Simulation summary

Experiment gives S4TaTl3 (I-43m) an optical gap of 2.6 eV (optical transmittance edge). When cubic S4TaTl3 (I-43m, #217) is calculated with evGW0@r2SCAN, the calculated largest gap near EF is 3.585 eV and the calculated occupied-unoccupied gap is 3.585 eV.

When the V_Ca⁰ defect in triclinic As3CaSrZn2 (P-1, #2) (28 atoms per supercell) is calculated with DFT-HSE06, the calculated largest gap near EF is 0.786 eV and the calculated occupied-unoccupied gap is 0.000 eV.

We ran r2SCAN+D3(BJ) on the Ga_Zn defect in monoclinic CdO3SnZn (P2_1/m, #11) (site fraction 1/4) and found that its calculated largest gap near EF is 1.003 eV and its calculated occupied-unoccupied gap is 0.000 eV.

Experimentally, undoped Cu2S4SiSr (trigonal) has a band gap of 3.4 eV. We ran SOGGA on the In_Si defect in tetragonal Cu2S4SiSr (I-42m, #121) (site fraction 1/4) (remark: doubtful: the moment doesn't fit the electron count, so bands are partly filled on this k-mesh) and found that its calculated largest gap near EF is 0.982 eV and its calculated occupied-unoccupied gap is 0.000 eV.

We ran optB88-vdW on GeSb2Te4 (R3m) and found that its calculated largest gap near EF is 0.265 eV and its calculated occupied-unoccupied gap is 0.265 eV.

When triclinic Al2SeTe3Zn (P1, #1) is calculated with DFT-PBEsol, the calculated largest gap near EF is 1.553 eV and the calculated occupied-unoccupied gap is 1.553 eV.

When thortveitite-type Ge2O7Sc2 (C2/m, #12) is calculated with rVV10, the calculated largest gap near EF is 4.321 eV and the calculated occupied-unoccupied gap is 4.321 eV.

We ran DFT-PBEsol on the V_Ga⁰ defect (site 1 of 2) in rhombohedral AlCrGa2O6 (R3, #146) (40 atoms per supercell) and found that its calculated largest gap near EF is 1.024 eV and its calculated occupied-unoccupied gap is 0.108 eV.

As measured, BaN2Zr (P4/nmm) has a band gap of 1.97 eV (polycrystal, optical absorption edge). When tetragonal BaN2Zr (I-42d, #122) is calculated with DSH, the calculated largest gap near EF is 3.362 eV and the calculated occupied-unoccupied gap is 3.362 eV.

When In2TiO5 (Cmcm) is calculated with DFT-PBEsol, the calculated largest gap near EF is 2.580 eV and the calculated occupied-unoccupied gap is 2.580 eV.

We ran DFT-HSE06 on orthorhombic As4Ga7PSb2 (Imm2, #44) and found that its calculated largest gap near EF is 0.911 eV and its calculated occupied-unoccupied gap is 0.911 eV.

Measurements on undoped Ag2GeS3 (Cmc21) find a band gap of 1.98 eV (optical absorption edge). When the O_S defect (next to 2 Ag and 2 Ge) in monoclinic Ag2GeS3 (Cm, #8) (site fraction 1/18) is calculated with optPBE-vdW, the calculated largest gap near EF is 0.507 eV and the calculated occupied-unoccupied gap is 0.507 eV.

In experiments on undoped PbS (Fm-3m), the band gap is 0.41 eV (direct). We ran BEEF-vdW on the Sn_Pb defect in galena (PbS) (x_Sn = 6.25%) (remark: doubtful: the cell, or its vacuum, may be too small for this result) and found that its calculated largest gap near EF is 0.347 eV and its calculated occupied-unoccupied gap is 0.347 eV.

When the Pb_Sn defect (site 1 of 2) in tetragonal As4BeSn2Zn (I-4, #82) (site fraction 1/10) is calculated with DFT-HSE06, the calculated largest gap near EF is 0.996 eV and the calculated occupied-unoccupied gap is 0.996 eV.

We ran PBE0@PBE on the Na_K defect in NaCl-type HK (site fraction 1/16) and found that its calculated largest gap near EF is 4.935 eV and its calculated occupied-unoccupied gap is 4.935 eV.

When the Se_Te defect in orthorhombic MgTe2 (Pnnm, #58) (site fraction 1/32) is calculated with DFT-HSE06, the calculated largest gap near EF is 1.464 eV and the calculated occupied-unoccupied gap is 1.464 eV.

When the Br_Te defect (site 4 of 5) in orthorhombic CdMgTe5Zn3 (Imm2, #44) (x_Br = 20%) is calculated with DFT-PBEsol, the calculated largest gap near EF is 0.848 eV and the calculated occupied-unoccupied gap is 0.000 eV.

Measurements on Al0.2Ga0.8As (alloy, F-43m) find a band gap of 1.7 eV (film, host layers of quantum well solar cell). When Be substituting for Al in Ga4AlAs5 (I-4) (1 in 4) is calculated with r2SCAN+D3(BJ), the calculated largest gap near EF is 1.440 eV and the calculated occupied-unoccupied gap is 0.000 eV.

When the Mg_Li defect (site 3 of 4) in rhombohedral Cl5CuLi4 (R3m, #160) (site fraction 1/16) is calculated with DFT-HSE06, the calculated largest gap near EF is 2.786 eV and the calculated occupied-unoccupied gap is 0.000 eV.

When orthorhombic Al5Ga3P8 (Amm2, #38) is calculated with DFT-HSE06, the calculated largest gap near EF is 2.254 eV and the calculated occupied-unoccupied gap is 2.254 eV.

When the Be_Fe defect in rhombohedral FeLa2LiO6 (R-3, #148) (site fraction 1/4) is calculated with evGW@r2SCAN (remark: not the ground state), the calculated largest gap near EF is 2.319 eV and the calculated occupied-unoccupied gap is 2.319 eV.

We ran DFT-PBEsol on the Rb_Ba defect in monoclinic Ba2HO6Os (Cm, #8) (site fraction 1/10) (remark: not the ground state; doubtful: the moment doesn't fit the electron count, so bands are partly filled on this k-mesh) and found that its calculated largest gap near EF is 1.300 eV and its calculated occupied-unoccupied gap is 0.000 eV.

When triclinic Al5B20C2N23 (P1, #1) (large pair separation) is calculated with DFT-HSE06 (remark: doubtful: the moment doesn't fit the electron count, so bands are partly filled on this k-mesh), the calculated largest gap near EF is 2.966 eV, the calculated occupied-unoccupied gap is 0.000 eV, the total magnetic moment per cell is 1 μB and the maximum spin magnetic moment on a single atom is 0.325 μB.

When the P_Ga⁰ defect (site 2 of 4) in orthorhombic Al4As3Ga4P5 (Pmm2, #25) (32 atoms per supercell) is calculated with rSCAN (remark: doubtful), the calculated largest gap near EF is 0.580 eV.

When the P_N defect (site 4 of 6) in orthorhombic AlIn3N6Sc2 (Pmm2, #25) (site fraction 1/12) is calculated with M11, the calculated largest gap near EF is 6.300 eV and the calculated occupied-unoccupied gap is 6.300 eV.

We ran LC-ωPBE on a neutral Rb-on-K antisite in RbKCd2As2 (P4mm) (24-atom cell) and found that its calculated largest gap near EF is 4.893 eV and its calculated occupied-unoccupied gap is 4.893 eV.

We ran DFT-HSE06 on monoclinic Al2Cu2STe3 (C2, #5) and found that its calculated largest gap near EF is 2.061 eV and its calculated occupied-unoccupied gap is 2.061 eV.

When benitoite-type BaO9Si4 is calculated with DFT-HSE06, the calculated largest gap near EF is 6.216 eV and the calculated occupied-unoccupied gap is 6.216 eV.

When the V_La⁰ defect (site 1 of 2) in rhombohedral La2O6SrZr (R3, #146) (70 atoms per supercell) is calculated with GW (G0W0 from r2SCAN) (remark: doubtful), the calculated largest gap near EF is 3.006 eV and the calculated occupied-unoccupied gap is 2.807 eV.

We ran DFT-HSE06 on a neutral Cd vacancy (site 1 of 2) in CdZnS2 (Pmm2) (24-atom cell) (remark: doubtful: the moment doesn't fit the electron count, so bands are partly filled on this k-mesh) and found that its calculated largest gap near EF is 1.956 eV, its calculated occupied-unoccupied gap is 0.000 eV, its total magnetic moment per cell is 1 μB and its maximum spin magnetic moment on a single atom is 0.235 μB.

As measured, AgCrP2S6 (P2/c) has an optical gap of 1.32 eV (300 K, absorption onset from transmission and reflection). When monoclinic AgCrP2S6 (P2/c, #13) is calculated with DFT-HSE06 (remark: not the ground state), the calculated largest gap near EF is 2.053 eV, the calculated occupied-unoccupied gap is 2.053 eV and the maximum spin magnetic moment on a single atom is 2.978 μB.

When rhombohedral BiI6In2Na (R3, #146) is calculated with DFT (LDA), the calculated largest gap near EF is 1.623 eV and the calculated occupied-unoccupied gap is 1.623 eV.